Calculated properties

compound	space group	system	method	calculated VBM–CBM gap [eV]	experimental value
CsO2Cl	#63	(100) in-plane biaxial strain of +3%	optB88-vdW	2.68	-
BaHgIn	P63/mmc	-	r2SCAN meta-GGA	0.00	-
MnFePt4Ga2	#123	-	HISS	0.00	-
CdMg4S2Se3	#44	-	HSE06 hybrid DFT	3.11	-
Ba2HfNbSe6	#123	-	HSE06 hybrid DFT	0.00	-
Ta2MoWSi2C6	Cm	+1.2% biaxial strain in the (001) plane	HISS	0.00	-
C22H18Cl2N2Pd	P-1	-	DFT-LDA	2.36	-
CBr3F3Ge	#12	at p = 3 GPa	rVV10	2.69	-
C17H22B10	#2	at p = 1 GPa	PBEsol+D3(BJ)	1.84	-
NbW2Ge2Si4	Fmm2	-2.25% uniaxial strain along [010]	HSE06 hybrid DFT	0.00	-
ZnSb2O6	C2/m	-	M05	3.56	ZnSb2O6 (tri-rutile, P42/mnm): band gap = 3.38 eV (single crystal, optical absorption)
Sc2GeS4	C2/m	-	HSE06 hybrid DFT	1.20	-
MgGa2SSe3	#1	under uniaxial strain of -1% in the [001] direction	r²SCANh	3.17	-
ZnCdTe2	P-4m2	-	rSCAN	1.32	-
YScIn6	#123	-	DFT-LDA	0.00	-
AgTeS2	#31	at p = 4 GPa	HSE06 hybrid DFT	0.00	-
SrPbW2O8	#82	-	PBE0	5.67	-
Ga4PAsSb2	Amm2	at 1 GPa	HSE06 hybrid DFT	0.77	-
half-Heusler ZrPtPb	-	-	HSE06 hybrid DFT	1.13	-
Sr2Pt4SnGeSi2	P-4m2	at 8 GPa	TASK	0.00	-
Sc2PtAl4Si2	#139	-	DFT (PBEsol)	0.00	-
AsSeCl	P21/m	-	rev-vdW-DF2	1.06	-
Ga2SbPAs2	#44	lattice fixed to that of Ga2AlPAs2	HSE06 hybrid DFT	0.00	-
CaAgSb	#62	(001) in-plane biaxial strain of +1.5%	optB88-vdW	0.00	-
HfS3	Cmcm	+2% biaxial strain in the (010) plane	HSE06+D3	1.90	unstrained HfS3 (monoclinic P2_1/m, P21/m): band gap = 2.45 eV (single crystal, UV-VIS absorption)
CsUTiTe5	#51	(001) in-plane biaxial strain of +0.8%	r2SCAN meta-GGA	0.00	-
InAl7N2P6	Pmm2	+2.4% uniaxial strain along [010]	r²SCAN-L	0.00	-
MgCd2HgS4	I-42m	-	DFT-LDA	1.10	-
Sn2N2BrI	#25	-	rev-vdW-DF2	0.57	-
ordered Pt3Al0.5In0.5	#123	P4/mmm ordering, 67% unlike pairs	DFT (PBEsol)	0.00	-
SrAgAl	#189	lattice fixed to that of SrAgIn	HSE12s	0.00	-
Mg2La2Sb2C	I4/mmm	-	HSE06 hybrid DFT	0.00	-